Benchmark for C-type VP3O9

Volume
- calculated, r²SCAN+U: 12.28 Å³/atom
- lab: 12.14 Å³/atom (diffraction)